Task: estimate the PET-OMat-S (machine-learned potential) result for C15 CaIr2 in Fd-3m.
Answer: volume 18.1 Å^3/atom

Task: estimate the PBEsol result for Ti3V2N5 in R-3m.
Answer: volume 9.0 Å^3/atom

Task: estimate the EAM (force field) result for FeCoPdNi in Pmmm (under biaxial strain of -3% in the (100) plane).
Answer: volume 12.1 Å^3/atom

Q: What does PBEsol give for HfTiN2 in P4/mmm?
A: The volume is 10.4 Å^3/atom.

Q: What does PBE give for GdPtHgMg in F-43m (external pressure of 3 GPa)?
A: The volume is 20.7 Å^3/atom.

Task: estimate the PET-OMAD-S+D3(BJ) (machine-learned potential) result for Al3PAsSb in P3m1 (-2% uniaxial strain along [11-20]).
Answer: volume 23.0 Å^3/atom

Q: What does SevenNet-l3i5 (machine-learned potential) give for PtAu3Bi2Sn2 in P3m1 (external pressure of 2 GPa)?
A: The volume is 23.9 Å^3/atom.

Q: What does PBE give for MoNi3Ge2Si2 in Pm?
A: The volume is 13.9 Å^3/atom.

Q: What does GFN1-xTB (tight binding) give for 15R-SiC (under biaxial strain of -0.5% in the (0001) plane)?
A: The volume is 11.2 Å^3/atom.
When unstrained SiC (P3m1) is measured, the volume is 10.34 Å³/atom (diffraction).

Task: estimate the SevenNet-l3i5 (machine-learned potential) result for Sr3SnTi2O9 in P4/mmm.
Answer: volume 12.8 Å^3/atom

Q: What does MACE-MPA-0 (machine-learned potential) give for InS in Pnnm (under biaxial strain of +3.6% in the (100) plane) (remark: doubtful: it relaxed to a cell whose proportions differ from the given one's by over 8%)?
A: The volume is 25.3 Å^3/atom.
In the lab, unstrained InS (Pnnm) shows a volume of 23.29 Å³/atom (diffraction).

Task: estimate the MACE-MPA-0 (machine-learned potential) result for Mg3Zn4O7 in R3m (R3m chemical order, 43% hetero-pairs).
Answer: volume 12.3 Å^3/atom

Q: What does r2SCAN give for Tl2BrI in P4/mmm?
A: The volume is 40.8 Å^3/atom.

Task: estimate the GFN1-xTB (tight binding) result for SnGeSi4N8 in Pm (-1.5% uniaxial strain along [001]).
Answer: volume 11.6 Å^3/atom

Task: estimate the PBE result for rock-salt HfC in Fm-3m (-3% biaxial strain in the (001) plane).
Answer: volume 12.0 Å^3/atom

Task: estimate the r2SCAN result for HfTi2V2N5 in R-3m (uniaxial strain ∥ [0001]: -1.6%).
Answer: volume 9.6 Å^3/atom